formula  symmetry  case  measured  method  remark  result
Ti  P6/mmm  -  -  MEAM (force field)  without LO-TO splitting  top optical phonon 254 cm-1
beta-AgI  P63mc  -  AgI (P63mc): highest zone-centre phonon 112 cm⁻¹ (nanostructure, Raman scattering)  PBEsol+D3  without LO-TO splitting  top optical phonon 140 cm-1
ordered Sc₀.₂₅In₀.₂₅Al₀.₅N  R3m  -  -  PBEsol  -  elastic constant C13 94.82 GPa; elastic constant C33 487.6 GPa; elastic constant C44 125.1 GPa; Poisson's ratio (Hill average) 0.241; longitudinal speed of sound in a polycrystal 8.589 km/s; transverse speed of sound in a polycrystal 5.016 km/s
zinc-blende Si₀.₅Ge₀.₅  F-43m  at a pressure of 0.5 GPa  -  GFN1-xTB (tight binding)  -  hole mass (harmonic mean over directions) 0.210 m_e
ScInGaN₃  P3m1  -  -  PBE  doubtful: it includes the strain energy of another functional's geometry  energy of formation -0.47 eV/atom
PdAsSe  P2₁3  -  -  PBEsol  without LO-TO splitting  top optical phonon 228 cm-1
Al₃PAs₂  P3m1  +2% equibiaxial strain in (10-10)  -  PBEsol  -  lattice constant c 9.920 Å; density 3.191 g/cm³; mean distance to the nearest neighbour 2.429 Å; shortest distance from Al to its first shell of neighbours 2.405 Å; longest distance from Al to its first shell of neighbours 2.495 Å; strain normal to the (10-10) plane -1.337 %
cubic Laves phase CaNi₂  -  -  -  PBEsol  -  volume 14.7 Å³/atom
Pt  -  at a pressure of 5 GPa  Pt (Fm-3m) at ambient pressure: volume 15.09 Å³/atom (diffraction)  GFN1-xTB (tight binding)  -  volume 16.9 Å³/atom
HfC  Fm-3m  keeping the TaC lattice  -  r²SCAN  -  density of states within about 0.2 eV of the Fermi level 0.122 states/eV per atom; Drude plasma energy (mean over directions) 3.663 eV; resistivity times mean free path, ρλ (mean over directions) 27.89 10⁻¹⁶ Ω m²
InBN₂  P-4m2  -0.5% equibiaxial strain in (110)  -  PBEsol on HSE06 bands + SOC  -  electron mobility at 300 K (mean over directions) 677.4 cm²/(V s); electron mobility at 300 K (in the strained plane, on average) 676.9 cm²/(V s); electron mobility at 300 K (normal to the strained plane) 678.3 cm²/(V s); hole mobility at 300 K (mean over directions) 101.1 cm²/(V s); hole mobility at 300 K (in the strained plane, on average) 106.1 cm²/(V s); hole mobility at 300 K (normal to the strained plane) 91.09 cm²/(V s)
zinc-blende BP  F-43m  -  BP (F-43m): smallest direct gap 4.25 eV (film, photo- and electroreflectance)  optB88-vdW  -  calculated smallest direct gap 3.486 eV
ZnSe  -  +1.6% equibiaxial strain in (001)  unstrained ZnSe (F-43m): thermal conductivity 0.19 W/(cm K), or 19 W/(m K) (300 K, lattice part), thermal conductivity 18 W/(m K) (300 K, CVD material); unstrained ZnSe (cubic, F-43m): thermal conductivity 18 W/(m K) (single crystal)  PET-MAD-S 1.6 (machine-learned potential)  -  lowest optical phonon at the zone centre (negative if imaginary) 203.0 cm⁻¹; mean lattice thermal conductivity at 300 K 19.54 W/(m K); lattice thermal conductivity across the c axis at 300 K 19.58 W/(m K); lattice thermal conductivity along the c axis at 300 K 19.48 W/(m K); mean lattice thermal conductivity at 300 K with a single isotope of each element 20.88 W/(m K)
beta-Sn  I41/amd  -  -  PBE  -  density of states within about 0.2 eV of the Fermi level 0.466 states/eV per atom; mean Fermi velocity 12.93 10⁵ m/s
HfPtSi  F-43m  +2.4% equibiaxial strain in (001)  -  PBEsol  -  density 11.85 g/cm³; mean distance to the nearest neighbour 2.635 Å; shortest distance from Hf to its first shell of neighbours 2.635 Å; longest distance from Hf to its first shell of neighbours 2.635 Å; strain normal to the (001) plane -2.549 %
Os  P63/mmc  at 3 GPa  Os (P63/mmc) at ambient pressure: volume 13.99 Å³/atom (diffraction)  r²SCAN  -  volume 13.9 Å³/atom